Computed values

Crystal  Space group  System  experimental value  Functional  Remark  Result
Si5C4Ge  Cm, No. 8  -  -  PBEsol  -  DOS within ~0.4 eV of EF 0.103 states/eV per atom
TaNbB2 (0 1 0) surface  Amm2, No. 38  4.9 Å thick  -  PBEsol  -  mean nearest-neighbour distance 2.062 angstrom; slab thickness between the outermost nuclei 3.131 angstrom; shortest nearest-neighbor distance 1.780 angstrom
Ga3As2Sb (0 1 0) surface  Imm2, No. 44  6.2 Å thick  -  PET-OMAD-S (machine-learned potential)  -  surface energy γ 0.66 J/m^2
neighborite (NaMgF3)  -  (1 0 0)-oriented surface, 11.0 Å thick  -  SevenNet-l3i5 (machine-learned potential)  -  surface energy γ 0.61 J/m^2
Co2Al3 (1 0 0) surface  C2/m, No. 12  14.8 Å thick  -  PET-OMat-S (machine-learned potential)  doubtful: the cells may differ in a second way, such as a distortion that only some of them made, so their differences needn't come from the stated change  surface energy γ 0.81 J/m^2
In5PAs4 (1 0 0) surface  I-4m2, No. 119  6.4 Å thick  -  LDA  -  electron affinity χ 4.63 eV
Ge18Si23P  Cm, No. 8  -  -  PBEsol  -  unit cell dimension a 6.781 angstrom; lattice parameter b 11.73 angstrom; unit cell dimension c 22.32 angstrom
AuInSn2  -  (110) film, about 7 Å thick (on the ordered crystal's own axes), with Ag for the outermost In  -  PBE  doubtful  DOS within ~0.2 eV of EF 0.484 states/eV per atom
CsCl-type FeRh  -  -  ordered moment = 3.1 μB (ordered, for Fe, ferromagnetic phase, approximate)  PBE  -  maximum local spin moment 3.232 μ_B
monoclinic Cu2GeS3  Cc  (010) surface, 16.7 Å film  -  HSE06  -  electron affinity χ 4.37 eV
Bi4Se3S2Te  Cm, No. 8  -  -  PET-OMat-S+D3(BJ) (machine-learned potential)  -  ΔEf -0.36 eV atom⁻¹
δ-AuSn (11-20) surface  P6_3/mmc, No. 194  8.6 Å thick  -  LDA  -  mean nearest-neighbour distance 2.775 angstrom; slab thickness between the outermost nuclei 6.498 angstrom; shortest nearest-neighbor distance 2.756 angstrom
Li3Pb  Fm-3m  neutral Li vacancy (next to 8 Li), 32-atom cell  -  r²SCAN  -  DOS within ~0.4 eV of EF 0.335 states/eV per atom
CoCuSn2  P-3m1, No. 164  -  -  r²SCAN  -  DOS within ~0.2 eV of EF 0.578 states/eV per atom; ⟨vF⟩ 5.956 10⁵ m/s
PdNi (0 0 1) surface  C2/m, No. 12  17.3 Å thick  -  r²SCAN  doubtful: it includes the strain energy of another functional's geometry  surface energy γ 1.84 J/m^2
Ge4SiC  P3m1, No. 156  aluminum replacing germanium (Al_Ge) (site 4 of 4), 1-in-16 replacement  -  GFN1-xTB (tight binding)  -  DOS within ~0.4 eV of EF 0.195 states/eV per atom
Sn2SiGeO8  Pm, No. 6  -  -  MACE-MPA-0 (machine-learned potential)  -  volume 10.7 Å³/atom
InGaN2  Cm, No. 8  -  In0.5Ga0.5N (alloy, wurtzite, P63mc): band gap = 1.75 eV (film, 295 K, optical absorption)  HSE06@PBE  -  calculated band gap 1.52 eV
BiInSe2Te  R3m, No. 160  two-dimensional crystal, 1 monolayer  -  HSE06  -  calculated direct band gap 0.965 eV
TaNbN2  Cm, No. 8  neutral tantalum antisite on the niobium site (Ta_Nb) (site 2 of 2), supercell of 24 atoms  -  r²SCAN  -  DOS within ~0.4 eV of EF 0.062 states/eV per atom
PdAu2Cu3Sn6  R3, No. 146  -  -  LDA  -  DOS within ~0.4 eV of EF 0.348 states/eV per atom
SnZnSe2  R3m  Br substituting for Se (next to 3 Sn), 1 in 14  -  PBEsol+D3(BJ)  doubtful: the moment doesn't fit the electron count, so bands are partly filled on this k-mesh  net spin magnetic moment per cell 0.538 μ_B; maximum local spin moment 0.069 μ_B
C16 Zr2Fe  -  -  -  PBEsol  -  ΔEf -0.19 eV atom⁻¹
RuCuAl4  R-3m  -  -  PBEsol  -  ΔEf -0.24 eV atom⁻¹
gamma-InSe  R3m  sheet, 1 layer  -  HSE06  -  ionization potential (IP) 6.51 eV
Ba2NbTiO6  P4/mmm, No. 123  neutral oxygen vacancy defect (Vac_O) (next to 1 Nb and 1 Ti), supercell of 30 atoms  -  optB88-vdW  -  DOS within ~0.4 eV of EF 0.308 states/eV per atom
InGa2AlSe6  R3, No. 146  neutral gallium vacancy defect (Vac_Ga) (site 2 of 2), relative to the pure elements, supercell of 30 atoms  -  PET-OMAD-S (machine-learned potential)  -  formation energy 3.10 eV
NiCu5  -  (010) thin film, ~11 Å thick, outermost Cu replaced by Fe  -  PBEsol  -  mean nearest-neighbour distance 2.473 angstrom; thickness d from the bottommost to the topmost atom 8.853 angstrom; nearest-neighbour separation between a substitutional atom and the host film 2.444 angstrom
PbCd5S5Te  Cm, No. 8  -  -  PBEsol  -  crystallographic density Dx 5.389 g/cc; mean nearest-neighbour distance 2.563 angstrom; unit cell dimension a 14.46 angstrom; lattice parameter b 4.257 angstrom; unit cell dimension c 12.16 angstrom; angle between the a and c axes of the conventional cell 119.4 deg
GeTe  -  (11-20) thin film, ~10 Å thick, outermost Ge replaced by Sn  -  PBEsol  -  mean nearest-neighbour distance 2.829 angstrom; thickness d from the bottommost to the topmost atom 8.325 angstrom; nearest-neighbour separation between a substitutional atom and the host film 2.868 angstrom
RuCoAl2  Fm-3m, No. 225  -  -  PBEsol  -  volume 12.3 Å³/atom
BN  Fmm2, No. 42  two-dimensional crystal, 3-layer  BN (cubic, F-43m): electron affinity = -0.3 eV  LDA  -  electron affinity χ 2.32 eV